Computed values

CdF2 in R-3m by r2SCAN+rVV10 → modulus of rigidity 20 GPa, Young's modulus 53 GPa [experiment: CdF2 (fluorite, Fm-3m): shear modulus = 33.01 GPa (295 K, Hill average of single-crystal constants, ultrasonic pulse)]
MgZnC in F-43m by r²SCAN → formation enthalpy 0.29 eV/atom
Cs2LiMnCl6 in P42/mnm by GGA-PBE → formation enthalpy -1.62 eV/atom
Na2MnCl6 in P21/c by r2SCAN+U → magnetic moment 0.33 μ_B/atom
Eu2RhH5 in I4mm by r²SCAN → magnetic moment 1.75 μ_B/atom
CaBe2N2 in I4/mcm by r2SCAN+rVV10 → magnetic moment 0.00 μ_B/atom
α-GeS by HSE → computed minimum vertical gap between the valence and conduction bands 0.59 eV [experiment: smallest direct gap = 1.6 eV (single crystal, room-temperature absorption)]
BaLu3ZrN5 in P21/m by r²SCAN → modulus of rigidity 105 GPa, Young's modulus 258 GPa
BeTiN2 in P3m1 by HSE06, on the structure from r2SCAN, of the electrons alone, at long wavelengths → refractive index n (HSE06) 2.866, HSE06 birefringence 0.567
MnFeSiN3 in C2 by r²SCAN → computed minimum vertical gap between the valence and conduction bands 1.21 eV
Li2Gd2InSn in P-4m2 by r²SCAN → modulus of rigidity 20 GPa, Young's modulus 52 GPa
BaAgSe2 in C2/m by HSEsol → formation enthalpy -1.19 eV/atom
matlockite-type PbIF by vdW-DF-cx → magnetic moment 0.00 μ_B/atom
LiCuS in Ibam by r2SCAN+rVV10 → density ρ 3.76 g/cm3, decomposition energy ΔEd (compound minus competing phases) 62 meV atom⁻¹, atomization energy per atom 3.75 eV/atom
Li5Cu3S4 in Pm by r2SCANh → magnetic moment 0.00 μ_B/atom
Cs2Cu4ClF11 in P21 by r²SCAN → average volume per atom 15.6 A^3/atom